{"compound": "Sn4Ge9Si3", "space_group": "P3m1", "method": "DFT-PBEsol", "V/N [Å^3/atom]": 25.1}
{"compound": "rhombohedral MnS", "space_group": "R-3m", "system": "+1.6% uniaxial deformation along [0001]", "method": "WC", "V/N [Å^3/atom]": 16.3, "lab value": "unstrained MnS (F-43m): volume 21.95 Å³/atom (diffraction)"}
{"compound": "hexagonal NNi3", "system": "biaxial ε∥ = +1%, (0001) plane", "method": "PET-OMat-S (machine-learned potential)", "V/N [Å^3/atom]": 9.9}
{"compound": "rhombohedral Hf2N5Ti2Zr", "space_group": "R3m", "system": "biaxial ε∥ = +1.5%, (0001) plane", "method": "DFT (LDA)", "V/N [Å^3/atom]": 10.6}
{"compound": "tetragonal HfO5W", "space_group": "I4mm", "method": "DFT-PBE", "V/N [Å^3/atom]": 19.2}
{"compound": "cubic PtSi", "space_group": "P2_13", "method": "vdW-DF-cx", "V/N [Å^3/atom]": 15.0, "lab value": "PtSi (Pnma): volume 14.95 Å³/atom (diffraction)"}
{"compound": "hexagonal AlAsBN", "space_group": "P-6m2", "method": "PBE+D3(BJ)", "V/N [Å^3/atom]": 15.2}
{"compound": "rhombohedral BaNi2Sb2Ti", "space_group": "R3m", "method": "MACE-MPA-0 (machine-learned potential)", "V/N [Å^3/atom]": 23.0}
{"compound": "tetragonal ordered CdSe0.2Te0.8", "space_group": "I-4", "method": "DFT (LDA)", "V/N [Å^3/atom]": 32.2}
{"compound": "cubic LiMgSn", "space_group": "F-43m", "method": "PET-OMat-S (machine-learned potential)", "V/N [Å^3/atom]": 21.9}
{"compound": "tetragonal BiCl6K2Li", "space_group": "P4/mmm", "method": "DFT-PBEsol", "V/N [Å^3/atom]": 29.7}
{"compound": "Mg2ZnCl6", "space_group": "C2/m", "method": "SevenNet-0+D3(BJ) (machine-learned potential)", "V/N [Å^3/atom]": 22.1}
{"compound": "WMo2N3", "space_group": "P-6m2", "system": "+1% biaxial strain in the (11-20) plane", "method": "PET-OMat-S (machine-learned potential)", "V/N [Å^3/atom]": 10.2}
{"compound": "MgIn2GeO6", "space_group": "P-6m2", "method": "DFT (LDA)", "V/N [Å^3/atom]": 11.5}
{"compound": "cubic HfO6Sr2Zr", "space_group": "Fm-3m", "method": "DFT-PBEsol", "V/N [Å^3/atom]": 14.0}
{"compound": "SiSe2", "space_group": "Ibam", "method": "PBE+D3(BJ)", "V/N [Å^3/atom]": 27.0, "lab value": "volume 28.28 Å³/atom (diffraction)"}